YGe2Si6O (R-3m, rhombohedral) | hybrid DFT (HSE06) | computed lowest direct bandgap: 1.81 eV
Be4WO7 (F-43m) | hybrid DFT (HSE06) | computed lowest direct bandgap: 4.15 eV
MoBe3N4 (P-43m, cubic) | hybrid DFT (HSE06) | computed lowest direct bandgap: 3.79 eV | computed energy gap including spin-orbit interaction: 3.77 eV
Sn2Zn3K2Sb6 (I-4, tetragonal) | hybrid DFT (HSE06) | computed lowest direct bandgap: 0.83 eV
TaTiCrO6 (P312, trigonal) | hybrid DFT (HSE06) | computed lowest direct bandgap: 3.61 eV
AuZnAgSiTe4 (I-4, tetragonal) | HSE06+D3 | computed lowest direct bandgap: 1.18 eV | volumetric mass density: 6.72 g/cc | decomposition energy (negative if stable): 33 meV per atom
InCuSi2P4 (I-42m, tetragonal) | HSE06+D3 | computed lowest direct bandgap: 1.17 eV | volumetric mass density: 3.94 g/cc
AsP4 (Cmc21) | HSEsol | computed lowest direct bandgap: 2.16 eV | computed energy gap including spin-orbit interaction: 1.97 eV | volumetric mass density: 2.82 g/cc | decomposition energy (negative if stable): 13 meV per atom
K11In(PO4)4 (P1) | hybrid DFT (HSE06) | computed lowest direct bandgap: 4.75 eV
Zn2MgAs2 (P-3m1, trigonal) | HSEsol | computed lowest direct bandgap: 1.51 eV | computed energy gap including spin-orbit interaction: 0.59 eV | volumetric mass density: 5.41 g/cc | decomposition energy (negative if stable): -33 meV per atom
chalcopyrite AlInAs2 | r2SCANh | computed lowest direct bandgap: 1.80 eV | computed energy gap including spin-orbit interaction: 1.70 eV | volumetric mass density: 4.79 g/cc | decomposition energy (negative if stable): 2 meV per atom
ZnMgTe2 (I-42d, tetragonal) | hybrid DFT (HSE06) | computed lowest direct bandgap: 2.72 eV | computed energy gap including spin-orbit interaction: 2.43 eV
monoclinic lanthanum niobate | hybrid DFT (HSE06) | computed lowest direct bandgap: 5.44 eV | computed energy gap including spin-orbit interaction: 5.37 eV; vs expt.: band gap 4.35 eV (monoclinic fergusonite, powder, UV-vis diffuse reflectance)
BaPdF6 (R-3m) | hybrid DFT (HSE06) | computed lowest direct bandgap: 4.36 eV
Al3Ga3Os5Ru4Si9 (P-1, triclinic) | DFT-PBEsol | computed lowest direct bandgap: 0.35 eV
SiS (silicon monosulfide) (Pnma, orthorhombic) | hybrid DFT (HSE06) | computed lowest direct bandgap: 0.77 eV
AlCaSr2O4F (Fmmm, orthorhombic) | hybrid DFT (HSE06) | computed lowest direct bandgap: 6.49 eV
V2Hf4CrCa2Si3O24 (C2, monoclinic) | hybrid DFT (HSE06) | computed lowest direct bandgap: 2.94 eV
BaSnGe (P212121) | hybrid DFT (HSE06) | computed lowest direct bandgap: 0.68 eV | computed energy gap including spin-orbit interaction: 0.54 eV
CrYO4F (C2/m, monoclinic) | hybrid DFT (HSE06) | computed lowest direct bandgap: 3.96 eV
ScHO (F-43m, cubic) | hybrid DFT (HSE06) | computed lowest direct bandgap: 5.01 eV | volumetric mass density: 3.53 g/cc | decomposition energy (negative if stable): 31 meV per atom
ScAgSe2 (R3m, rhombohedral) | hybrid DFT (HSE06) | computed lowest direct bandgap: 2.44 eV
Be2MgS3 (R3m, rhombohedral) | hybrid DFT (HSE06) | computed lowest direct bandgap: 4.34 eV | volumetric mass density: 2.40 g/cc | decomposition energy (negative if stable): 136 meV per atom
HgAl2Te4 (I-4) | hybrid DFT (HSE06) | computed lowest direct bandgap: 1.96 eV | computed energy gap including spin-orbit interaction: 1.67 eV
RaPo (Fm-3m, cubic) | hybrid DFT (HSE06) | computed lowest direct bandgap: 2.21 eV
PtGeO4 (P2/m, monoclinic) | hybrid DFT (HSE06) | computed lowest direct bandgap: 1.42 eV
Mg3Pb2Ca2Tl2Ge4Se16 (I-42d, tetragonal) | hybrid DFT (HSE06) | computed lowest direct bandgap: 2.40 eV | volumetric mass density: 5.29 g/cc | decomposition energy (negative if stable): 30 meV per atom
MnO2 (manganese dioxide) (Pa-3, cubic) | r2SCAN+U | computed lowest direct bandgap: 1.14 eV; vs expt.: MnO2 (pyrolusite, P42/mnm): band gap 0.25 eV
GaBa2KO4 (Pnma, orthorhombic) | hybrid DFT (HSE06) | computed lowest direct bandgap: 4.99 eV
CdF2 (cadmium fluoride) (P42/mnm, tetragonal) | hybrid DFT (HSE06) | computed lowest direct bandgap: 4.97 eV; vs expt.: CdF2 (Fm-3m): smallest direct gap 8.4 eV
TaAg3S4 (Pmn21, orthorhombic) | hybrid DFT (HSE06) | computed lowest direct bandgap: 2.56 eV
AgSi2As3 (Imm2, orthorhombic) | HSE06+D3 | computed lowest direct bandgap: 0.15 eV | volumetric mass density: 5.05 g/cc | decomposition energy (negative if stable): 79 meV per atom